In5GaP4Sb2 (space group C222); DFT-HSE06; calculated bandgap energy 0.68 eV
CaMnBr6 (space group C2); r2SCAN+rVV10; theoretical density 3.952 g/cm³; average distance from each atom to its closest neighbor 2.507 Å; length of lattice vector a 6.792 Å; b-axis lattice constant 11.75 Å; lattice parameter c 6.458 Å; interaxial angle β in the conventional cell 110.5 °
MgCdCu (space group P4/nmm, #129); DFT-r2SCAN; ρλ product along [001] 10.91 10⁻¹⁶ Ω m²
HfTiO4 (space group P2/c, #13), at the lattice parameters of HfZrO4; DFT-HSE06; calculated min. direct gap 4.224 eV
Y2VAsO8 (space group I-4m2, #119); DFT-PBEsol; κl,avg (300 K) 8.353 W/(m K); basal-plane (⊥ c) lattice thermal conductivity at T = 300 K 7.231 W/(m K); κph ∥ c at 300 K 10.60 W/(m K); isotropic average of the lattice thermal conductivity tensor at 300 K in the absence of isotopic disorder 8.359 W/(m K); average electronic part of the relative permittivity 3.970; n_avg (long-wavelength limit, mean over directions) 1.993
Mg3YZn4 (space group P4/mmm, #123); DFT-PBEsol; lowest optical phonon frequency at Γ (imaginary shown as negative) 44.33 1/cm
BaSr3AsBiO (space group I4mm, #107); SevenNet-l3i5 (machine-learned potential); V/N 31.8 Å^3/atom
Mn2Al3 (space group I4/mmm, #139); AM05; calculated bandgap energy 0.00 eV; vs measured: Mn2Al3 (phase not stated): band gap = 0 eV (metallic, no gap)
Ga2O3 (space group Pbcn), +2% uniaxial strain along [001], other dimensions held; evGW0@PBEsol; calculated min. direct gap 4.409 eV; vs measured: unstrained Ga2O3 (β, C2/m): smallest direct gap = 4.9 eV (ARPES)
Sr2STe (space group P4/mmm, #123), at the lattice parameters of Ba2STe; PET-OMAD-S+D3(BJ) (machine-learned potential); lowest optical phonon frequency at Γ (imaginary shown as negative) -40.15 1/cm
GaAl5PAs5 (space group P3m1, #156), -2.4% equibiaxial strain in (0001); optB86b-vdW; calculated min. direct gap 1.510 eV
VTa2NbC4 (space group P4/mmm, #123); HSEsol; electronic DOS in a window of about ±0.2 eV centered on the Fermi energy 0.338 states/eV per atom
TiAlC2 (space group P-6m2, #187); PBEsol+DMFT; calculated bandgap energy 0.00 eV
Be2PAt (space group I-42d, #122); DFT-r2SCAN; theoretical density 5.132 g/cm³; average distance from each atom to its closest neighbor 2.276 Å; length of lattice vector a 5.567 Å; lattice parameter c 10.82 Å; average distance from the Be site to its 2 nearest neighbors 2.125 Å
InGa4As5 (space group I-4m2, #119); GW (G0W0 from r2SCAN); calculated bandgap energy 1.18 eV; vs measured: Ga0.8In0.2As (alloy, F-43m): band gap = 1.13 eV (film, 300 K, direct; epitaxial single crystal on (100) GaAs, n = 1e17-1e18 cm-3, electroreflectance)
MgV2Te4 (space group C2/m); DFT-r2SCAN; lowest optical phonon frequency at Γ (imaginary shown as negative) 80.70 1/cm
Hf4CoSi (space group I422, #97); MACE-MPA-0 (machine-learned potential) (remark: without LO-TO splitting); top zone-centre optical mode 277 1/cm
Ga4AlSbAs4 (space group R3m, #160); MACE-MPA-0 (machine-learned potential); V/N 24.7 Å^3/atom
Ta2Li (space group P2_1/m, #11), pressurized to 10 GPa; r2SCAN+SOC; calculated bandgap energy 0.00 eV
PbS2 (space group R-3m), on the lattice of SnS2; HISS; calculated bandgap energy 0.84 eV
SrY2Al9 (space group R-3m, #166); SevenNet-l3i5 (machine-learned potential); compression modulus 65 GPa
CuZrSe2 (space group P-3m1, #164); r2SCAN-L; V/N 19.4 Å^3/atom
beta-GaSe, P63/mmc symmetry prior to optimization; rev-vdW-DF2; lowest optical phonon frequency at Γ (imaginary shown as negative) 18.26 1/cm; κl,avg (300 K) 14.55 W/(m K); basal-plane (⊥ c) lattice thermal conductivity at T = 300 K 20.91 W/(m K); κph ∥ c at 300 K 1.832 W/(m K); isotropic average of the lattice thermal conductivity tensor at 300 K in the absence of isotopic disorder 15.20 W/(m K); vs measured: GaSe (P-6m2): thermal conductivity = 2 W/(m K) (single crystal, along c, 300 K, read from curves of Guseinov & Rasulov 1966), thermal conductivity = 16.2 W/(m K) (single crystal, in the basal plane, 300 K, read from curves of Guseinov & Rasulov 1966)
AlN (space group F-43m, #216), uniaxial [111] strain of -0.75%; DFT-r2SCAN; lowest optical phonon frequency at Γ (imaginary shown as negative) 671.0 1/cm; κl,avg (300 K) 318.6 W/(m K); basal-plane (⊥ c) lattice thermal conductivity at T = 300 K 315.8 W/(m K); κph ∥ c at 300 K 324.4 W/(m K); isotropic average of the lattice thermal conductivity tensor at 300 K in the absence of isotopic disorder 319.2 W/(m K); vs measured: unstrained AlN (P63mc): thermal conductivity = 285 W/(m K) (300 K), thermal conductivity = 170 W/(m K) (manufacturer's data); unstrained AlN (wurtzite, P63mc): thermal conductivity = 260 W/(m K)